PBEsol run on LaLuAl2O6 (R32) (remark: without LO-TO splitting) finished: ω_max(Γ) = 759 cm-1
PBEsol run on Al2PAs (R3m), -0.5% biaxial strain in the (0001) plane (remark: without LO-TO splitting) finished: ω_max(Γ) = 418 cm-1
PBE run on MnPtSb (F-43m) (remark: without LO-TO splitting) finished: ω_max(Γ) = 168 cm-1
PBE run on B4PN3 (P-43m) (remark: without LO-TO splitting) finished: ω_max(Γ) = 1153 cm-1
PBEsol run on SnSi2Ge3 (I-4m2) (remark: without LO-TO splitting) finished: ω_max(Γ) = 381 cm-1
PBEsol run on SiSe2 (P3121), -0.5% biaxial strain in the (0001) plane (remark: without LO-TO splitting) finished: ω_max(Γ) = 431 cm-1; vs experimental value: unstrained SiSe2 (bulk chain structure of edge-sharing tetrahedra, Ibam): highest zone-centre phonon 515 cm⁻¹ (Raman)
PET-OMat-S (machine-learned potential) run on Sc4Ga3AlN8 (P3m1) (remark: without LO-TO splitting) finished: ω_max(Γ) = 717 cm-1
PBE+D3(BJ) run on zirconium(IV) telluride (P-3m1), P = 6 GPa (remark: without LO-TO splitting) finished: ω_max(Γ) = 252 cm-1
PET-MAD-S 1.6 (machine-learned potential) run on Na2SnAs2 (Ibam) (remark: without LO-TO splitting) finished: ω_max(Γ) = 231 cm-1
GFN1-xTB (tight binding) run on ordered Mo0.5W0.5S2 (P-6m2), (0001)-plane biaxial strain: +0.5% (remark: doubtful: it relaxed to a cell whose proportions differ from the given one's by over 8%; without LO-TO splitting) finished: ω_max(Γ) = 442 cm-1
MACE-MPA-0 (machine-learned potential) run on MnCoPtPd (Pmmm) (remark: without LO-TO splitting) finished: ω_max(Γ) = 210 cm-1
PBEsol run on platinum monogermanide (Pnma), in the NiGe lattice (remark: without LO-TO splitting) finished: ω_max(Γ) = 331 cm-1
PET-MAD-S 1.6 (machine-learned potential) run on Y2Al3BN6 (Cm) (remark: without LO-TO splitting) finished: ω_max(Γ) = 1239 cm-1
LDA run on tin difluoride (Fm-3m) (remark: without LO-TO splitting) finished: ω_max(Γ) = 236 cm-1
Tersoff (force field) run on SiGe5 (I-4m2), at 4.5 GPa (remark: without LO-TO splitting) finished: ω_max(Γ) = 461 cm-1
LDA run on GeSSe, sheet, +1.2% uniaxial strain in its plane, at right angles to a shortest lattice vector (remark: without LO-TO splitting) finished: ω_max(Γ) = 366 cm-1
LDA run on MoSSe (P-6m2), (0001)-plane biaxial strain: +2% (remark: without LO-TO splitting) finished: ω_max(Γ) = 452 cm-1; vs experimental value: MoSSe (Janus 2H-type monolayer, P3m1): highest zone-centre phonon 444 cm⁻¹ (monolayer, 10 K, Raman)
PBEsol run on TlSe-type KInS2 (I4/mcm), in the TlInS2 lattice (remark: without LO-TO splitting) finished: ω_max(Γ) = 335 cm-1
rigid-ion Morse (force field) run on tetragonal perovskite barium metatitanate, uniaxial strain ∥ [001]: -1% (remark: doubtful; without LO-TO splitting) finished: ω_max(Γ) = 651 cm-1; vs experimental value: unstrained BaTiO3 (tetragonal perovskite, P4mm): highest zone-centre phonon 520 cm⁻¹ (powder, 300 K, Raman spectroscopy)
SevenNet-l3i5 (machine-learned potential) run on CdZn5OTe5 (P3m1) (remark: without LO-TO splitting) finished: ω_max(Γ) = 502 cm-1
bond-order (force field) run on hexagonal zinc telluride (P63mc), -3% uniaxial deformation along [0001], cell otherwise fixed (remark: without LO-TO splitting) finished: ω_max(Γ) = 250 cm-1; vs experimental value: unstrained ZnTe (zinc blende, F-43m): highest zone-centre phonon 177 cm⁻¹ (single crystal, 300 K, off-resonance Raman)
PBE run on 2H-ScCuO2 (P63/mmc), +2.4% biaxial strain in the (10-10) plane (remark: without LO-TO splitting) finished: ω_max(Γ) = 661 cm-1
SevenNet-l3i5 (machine-learned potential) run on B2 AlPt (Pm-3m) (remark: without LO-TO splitting) finished: ω_max(Γ) = 195 cm-1
SevenNet-0 (machine-learned potential) run on LiCoSc2 (Fm-3m) (remark: without LO-TO splitting) finished: ω_max(Γ) = 375 cm-1
PBE run on B2NP (R3m), (0001)-plane biaxial strain: -1.5% (remark: without LO-TO splitting) finished: ω_max(Γ) = 972 cm-1
PBEsol run on high-temperature tetragonal niobyl phosphate (remark: without LO-TO splitting) finished: ω_max(Γ) = 1146 cm-1
PET-OMat-S (machine-learned potential) run on YScInN3 (Cm) (remark: without LO-TO splitting) finished: ω_max(Γ) = 597 cm-1
MACE-MPA-0 (machine-learned potential) run on LaAgBiSb (P4/nmm) (remark: without LO-TO splitting) finished: ω_max(Γ) = 123 cm-1
SevenNet-l3i5 (machine-learned potential) run on Ta6CP5 (P2/m) (remark: without LO-TO splitting) finished: ω_max(Γ) = 606 cm-1
PET-MAD-S 1.6 (machine-learned potential) run on ordered In0.5Sc0.5N (P3m1) (remark: without LO-TO splitting) finished: ω_max(Γ) = 556 cm-1
optB86b-vdW run on 1T-hafnium(IV) selenide (P-3m1), P = 4 GPa (remark: without LO-TO splitting) finished: ω_max(Γ) = 228 cm-1
MACE-MPA-0 (machine-learned potential) run on Zr3Ti3CrN7 (Cm) (remark: without LO-TO splitting) finished: ω_max(Γ) = 537 cm-1